{"formula": "PbVAsO₆", "sg": "P312, No. 149", "case": "neutral vanadium self-interstitial, 27-atom cell", "xc": "r2SCANh", "remark": "doubtful: the run may have ended in a false, metastable or unconverged electronic or spin state", "calculated largest gap near EF [eV]": 0.945, "calculated energy separation between the highest filled and lowest empty states [eV]": 0.000}
{"formula": "Tl₂ZnSnSe₄", "sg": "I-42m, No. 121", "case": "substitutional Cd impurity at the Zn site, 1 in 4", "xc": "HSE06", "calculated largest gap near EF [eV]": 1.139, "calculated energy separation between the highest filled and lowest empty states [eV]": 1.139}
{"formula": "Cd₂SeTe", "sg": "P-4m2, No. 115", "xc": "HSE06@PBE", "calculated largest gap near EF [eV]": 1.135, "calculated energy separation between the highest filled and lowest empty states [eV]": 1.135}
{"formula": "Li2MnTeO6", "sg": "C2", "case": "neutral Te-on-Li antisite (6-fold site), 30-atom cell", "xc": "mBEEF", "calculated largest gap near EF [eV]": 1.024, "calculated energy separation between the highest filled and lowest empty states [eV]": 0.299}
{"formula": "Ag₂CuAsO₄", "sg": "P1, No. 1", "xc": "HSE06", "calculated largest gap near EF [eV]": 1.142, "calculated energy separation between the highest filled and lowest empty states [eV]": 1.142}
{"formula": "ZrWMoS6", "case": "sheet", "xc": "HSE06", "calculated largest gap near EF [eV]": 0.923, "calculated energy separation between the highest filled and lowest empty states [eV]": 0.799}
{"formula": "Si₈Ge₅Sn₃", "sg": "P3m1, No. 156", "xc": "PBEsol0", "calculated largest gap near EF [eV]": 0.515, "calculated energy separation between the highest filled and lowest empty states [eV]": 0.515}
{"formula": "h-tungsten trioxide", "sg": "P6/mmm, No. 191", "measured": "WO3 (P6/mmm): band gap = 2.81 eV (nanostructure, UV-vis diffuse reflectance)", "xc": "DD-r2SCANH", "calculated largest gap near EF [eV]": 1.971, "calculated energy separation between the highest filled and lowest empty states [eV]": 1.971}
{"formula": "CaTl₂Br₄", "sg": "P-1, No. 2", "case": "neutral Br vacancy defect (2-fold site), 35-atom cell", "xc": "B1WC", "calculated largest gap near EF [eV]": 2.754, "calculated energy separation between the highest filled and lowest empty states [eV]": 1.109, "M_tot per cell [μB]": 1, "max. atomic spin moment ms [μB]": 0.096}
{"formula": "Ga₂TeS", "case": "neutral S vacancy defect in a sheet, 48-atom cell", "xc": "HSE06", "calculated largest gap near EF [eV]": 1.278, "calculated energy separation between the highest filled and lowest empty states [eV]": 1.278}
{"formula": "Rb₂P₃", "sg": "Fmmm, No. 69", "case": "neutral F interstitial, 30-atom cell", "xc": "LDA", "calculated largest gap near EF [eV]": 0.689, "calculated energy separation between the highest filled and lowest empty states [eV]": 0.000}
{"formula": "Hg₂AsCl₂", "sg": "C2/m, No. 12", "case": "neutral As vacancy defect (site 2 of 2), 40-atom cell", "xc": "LDA", "remark": "doubtful", "calculated largest gap near EF [eV]": 0.789}
{"formula": "SrO2", "sg": "Cmcm", "xc": "LDA", "calculated largest gap near EF [eV]": 2.396, "calculated energy separation between the highest filled and lowest empty states [eV]": 2.396}
{"formula": "PtSSe", "sg": "R-3m, No. 166", "case": "substitutional Rh impurity at the Pt site, 1 in 8", "xc": "HSE06+D3(BJ)", "calculated largest gap near EF [eV]": 0.354, "calculated energy separation between the highest filled and lowest empty states [eV]": 0.000}
{"formula": "Ra₂TlTaO₆", "sg": "Fm-3m, No. 225", "case": "substitutional Zn impurity at the Tl site, 1 in 4", "xc": "HSEsol", "calculated largest gap near EF [eV]": 3.199, "calculated energy separation between the highest filled and lowest empty states [eV]": 0.000, "M_tot per cell [μB]": 1, "max. atomic spin moment ms [μB]": 0.090}
{"formula": "MgCd₃Te₄", "sg": "Pm, No. 6", "case": "neutral Cd vacancy defect (site 3 of 3), 32-atom cell", "xc": "DD-r2SCANH", "calculated largest gap near EF [eV]": 1.728, "max. atomic spin moment ms [μB]": 0.286}
{"formula": "LiPVO4F", "sg": "P-1", "case": "Sn substituting for P, 1 in 4", "xc": "HSE06", "remark": "doubtful", "calculated largest gap near EF [eV]": 2.525}
{"formula": "Ag2HgI4", "sg": "P-42m", "measured": "Ag2HgI4 (I-4): band gap = 2.45 eV (nanostructure, diffuse reflectance)", "xc": "LDA", "calculated largest gap near EF [eV]": 0.936, "calculated energy separation between the highest filled and lowest empty states [eV]": 0.936}
{"formula": "Hf₃S₂SeTe₃", "case": "neutral Se on the Te site in a sheet, 36-atom cell", "xc": "HSE06", "calculated largest gap near EF [eV]": 0.653, "calculated energy separation between the highest filled and lowest empty states [eV]": 0.653}
{"formula": "CsK₂Br₃", "sg": "P-3m1, No. 164", "case": "neutral Br vacancy defect (next to 3 Cs and 3 K), 24-atom cell", "xc": "PBEsol", "remark": "doubtful: the moment doesn't fit the electron count, so bands are partly filled on this k-mesh", "calculated largest gap near EF [eV]": 3.538, "calculated energy separation between the highest filled and lowest empty states [eV]": 0.000}
{"formula": "Li₇TaO₆", "sg": "R3, No. 146", "xc": "DD-r2SCANH", "calculated largest gap near EF [eV]": 7.458, "calculated energy separation between the highest filled and lowest empty states [eV]": 7.458}
{"formula": "In₅AlSb₆", "sg": "P3m1, No. 156", "case": "neutral Li interstitial, 36-atom cell", "xc": "HSE06", "calculated largest gap near EF [eV]": 0.412, "calculated energy separation between the highest filled and lowest empty states [eV]": 0.000}
{"formula": "barium chromate", "sg": "I4₁/a, No. 88", "case": "substitutional Mo impurity at the Cr site, 1 in 10", "measured": "undoped BaCrO4 (Pnma): band gap = 2.6 eV", "xc": "DSH", "calculated largest gap near EF [eV]": 6.142, "calculated energy separation between the highest filled and lowest empty states [eV]": 6.142}
{"formula": "HfTiPtS₆", "sg": "P3m1, No. 156", "case": "neutral S on the Pt site, 36-atom cell", "xc": "DD-RSH-CAM", "remark": "doubtful", "calculated largest gap near EF [eV]": 0.570}
{"formula": "trirutile MgBi₂O₆", "case": "substitutional As impurity at the Bi site, 1 in 8", "measured": "undoped MgBi2O6 (P42/mnm): band gap = 1.8 eV (powder, optical band gap)", "xc": "HSE06", "calculated largest gap near EF [eV]": 1.185, "calculated energy separation between the highest filled and lowest empty states [eV]": 1.185}
{"formula": "KLuO2", "sg": "P63/mmc", "xc": "RS-DDH", "calculated largest gap near EF [eV]": 6.599, "calculated energy separation between the highest filled and lowest empty states [eV]": 6.599}
{"formula": "NiCN2", "sg": "Cmcm", "case": "P substituting for N, 1 in 16", "xc": "HSE12s", "remark": "doubtful", "calculated largest gap near EF [eV]": 2.395, "M_tot per cell [μB]": 0.000}
{"formula": "GeSe", "case": "sheet", "xc": "PBEsol", "calculated largest gap near EF [eV]": 2.210, "calculated energy separation between the highest filled and lowest empty states [eV]": 2.210}
{"formula": "tetracalcium trialuminate", "sg": "I-43m, No. 217", "xc": "DD-r2SCANH", "calculated largest gap near EF [eV]": 7.663, "calculated energy separation between the highest filled and lowest empty states [eV]": 7.663}
{"formula": "In2Al5P4As3", "sg": "R3m", "case": "neutral P-on-As antisite (site 1 of 3), 42-atom cell", "xc": "HSE06", "calculated largest gap near EF [eV]": 1.448, "calculated energy separation between the highest filled and lowest empty states [eV]": 1.448}
{"formula": "InSnI3", "sg": "Cmcm", "xc": "HSE06", "calculated largest gap near EF [eV]": 2.122, "calculated energy separation between the highest filled and lowest empty states [eV]": 2.122}
{"formula": "Ga₂AlSb₃", "sg": "Pmm2, No. 25", "xc": "N12", "calculated largest gap near EF [eV]": 0.392, "calculated energy separation between the highest filled and lowest empty states [eV]": 0.392}